Computed values

crystal	symmetry	system	functional	remark	result	lab value
rhombohedral CaLi2Na2P2	R-3m	same cell size and shape as Na2Li2SrP2	r2SCAN meta-GGA	-	softest optical mode frequency at q = 0 (negative if unstable) 121.4 cm⁻¹; ⟨ε_∞⟩ 6.638; long-wavelength index of refraction (isotropic average) 2.576	-
tetragonal Al4NP2Bi	P-4m2	-	DFT-LDA	-	softest optical mode frequency at q = 0 (negative if unstable) 45.19 cm⁻¹	-
orthorhombic InPd	Pnma	-	r2SCAN meta-GGA	-	softest optical mode frequency at q = 0 (negative if unstable) 65.01 cm⁻¹	-
Mg2GeO4	I-42m	-	r2SCAN meta-GGA	-	softest optical mode frequency at q = 0 (negative if unstable) 225.2 cm⁻¹; ⟨ε_∞⟩ 2.686; long-wavelength index of refraction (isotropic average) 1.639; Δn (n_e − n_o) 0.035	Mg2GeO4 (Fd-3m): refractive index 1.769 (powder, at 589 nm, grain immersion in white light)
CdZnSeTe	I212121	at 4 GPa	r2SCAN meta-GGA	-	softest optical mode frequency at q = 0 (negative if unstable) 37.46 cm⁻¹	-
tetragonal Rb2PoCl6	I4/m	-	HSE06 hybrid DFT	-	softest optical mode frequency at q = 0 (negative if unstable) 10.83 cm⁻¹	-
orthorhombic AgCs4I3	Cmmm	-	DFT (PBEsol)	-	softest optical mode frequency at q = 0 (negative if unstable) 17.97 cm⁻¹; ⟨ε_∞⟩ 3.229; long-wavelength index of refraction (isotropic average) 1.797	-
Ba2CuAgCd2S5	Cm	+2.25% biaxial strain in the (001) plane	r2SCAN meta-GGA	-	softest optical mode frequency at q = 0 (negative if unstable) 41.62 cm⁻¹	-
monoclinic ordered WS1.25Se0.75	Pm	-	r2SCAN+rVV10	-	softest optical mode frequency at q = 0 (negative if unstable) 22.04 cm⁻¹	-
trigonal Al3Cu2Ni	P-3m1	-	PET-OMat-S (machine-learned potential)	-	softest optical mode frequency at q = 0 (negative if unstable) 103.0 cm⁻¹	-
alpha-Pt2Si	-	-	PET-OMat-S (machine-learned potential)	-	softest optical mode frequency at q = 0 (negative if unstable) 131.9 cm⁻¹	-
NiAs-type SnIr	-	pressure: 1.5 GPa	PET-OMat-S (machine-learned potential)	-	softest optical mode frequency at q = 0 (negative if unstable) 99.76 cm⁻¹	-
hexagonal MoN	P63/mmc	uniaxial strain ∥ [0001]: +1%, transverse dimensions constant	MACE-MPA-0 (machine-learned potential)	-	softest optical mode frequency at q = 0 (negative if unstable) 100.7 cm⁻¹	-
La3Ge	I4/mmm	-	DFT (PBEsol)	-	softest optical mode frequency at q = 0 (negative if unstable) 47.21 cm⁻¹	-
tetradymite-type Sb2SeTe2	-	pressure: 4 GPa	PBEsol+D3(BJ)-ATM	-	softest optical mode frequency at q = 0 (negative if unstable) 61.42 cm⁻¹	-
rhombohedral ordered Cd0.25Zn0.75O	R3m	pressure: 3 GPa	DFT (PBEsol)	-	softest optical mode frequency at q = 0 (negative if unstable) 36.48 cm⁻¹	-
Ir2Al2Ge	P-3m1	-	HISS	-	softest optical mode frequency at q = 0 (negative if unstable) 126.9 cm⁻¹	-
PtAg3	P63/mmc	-	DFT (PBEsol)	-	softest optical mode frequency at q = 0 (negative if unstable) 67.44 cm⁻¹; phonon-limited basal-plane resistivity at 300 K 3.074 μΩ-cm; ρ_c (phonon-limited, 300 K) 2.251 μΩ-cm; electron-phonon interaction constant lambda 0.109; electronic mean free path at T = 300 K 41.19 nm	-
TaAs2	P6222	at 10 GPa	r2SCAN meta-GGA	-	softest optical mode frequency at q = 0 (negative if unstable) 79.39 cm⁻¹	-
monoclinic Al2Ni3Co	P2/m	-	r2SCAN meta-GGA	doubtful	softest optical mode frequency at q = 0 (negative if unstable) 112.5 cm⁻¹	-
orthorhombic PtRuW2	Pmmm	-	DFT (PBEsol)	-	softest optical mode frequency at q = 0 (negative if unstable) 103.9 cm⁻¹; electron-phonon interaction constant lambda 0.401; electronic mean free path at T = 300 K 8.866 nm	-
rhombohedral AgYOSe	R-3m	-	r2SCAN meta-GGA	-	softest optical mode frequency at q = 0 (negative if unstable) 74.42 cm⁻¹	-
Mg4ZnO5	Immm	-	DFT (PBEsol)	-	softest optical mode frequency at q = 0 (negative if unstable) 135.5 cm⁻¹; ⟨ε_∞⟩ 3.532; average lattice thermal conductivity at 300 K 18.29 W/m·K; isotopically pure lattice thermal conductivity κ_pure at 300 K, averaged over x, y and z 18.98 W/m·K; long-wavelength index of refraction (isotropic average) 1.879	-
trigonal In4NAs3	P3m1	same cell size and shape as In4NP3	r2SCAN meta-GGA	-	softest optical mode frequency at q = 0 (negative if unstable) 23.43 cm⁻¹	-
CsCl-type MgAu	-	+0.75% isotropic strain within the (001) plane	SOGGA	-	softest optical mode frequency at q = 0 (negative if unstable) 211.7 cm⁻¹	-
tetragonal SnAuCu	I4/mmm	+1.5% isotropic strain within the (001) plane	DFT (PBEsol)	-	softest optical mode frequency at q = 0 (negative if unstable) 26.67 cm⁻¹	-
Cd3MgSeTe3	R3m	-	PET-OMAD-S (machine-learned potential)	-	softest optical mode frequency at q = 0 (negative if unstable) 25.29 cm⁻¹; average lattice thermal conductivity at 300 K 3.819 W/m·K; lattice thermal conductivity κ_⊥ (normal to c) at 300 K 4.359 W/m·K; c-axis lattice thermal conductivity at 300 K 2.741 W/m·K; isotopically pure lattice thermal conductivity κ_pure at 300 K, averaged over x, y and z 3.870 W/m·K	-
inverse Heusler Mn2RuSn	F-43m	-	DFT (PBEsol)	doubtful	softest optical mode frequency at q = 0 (negative if unstable) 204.6 cm⁻¹	-
rhombohedral Bi2Se3	-	uniaxial strain ε = -1.2% along [11-20]	r2SCAN+D3(BJ)	-	softest optical mode frequency at q = 0 (negative if unstable) 40.13 cm⁻¹	-
tetragonal CaNaBN2	I-4m2	-	N12	-	softest optical mode frequency at q = 0 (negative if unstable) 130.8 cm⁻¹; ⟨ε_∞⟩ 2.977; long-wavelength index of refraction (isotropic average) 1.726; Δn (n_e − n_o) 0.174	-
orthorhombic RuTi3	Immm	+1% isotropic strain within the (001) plane	DFT (PBEsol)	-	softest optical mode frequency at q = 0 (negative if unstable) 170.1 cm⁻¹	-
tetragonal Sn3IrLa	I4mm	-	N12	-	softest optical mode frequency at q = 0 (negative if unstable) 65.56 cm⁻¹	-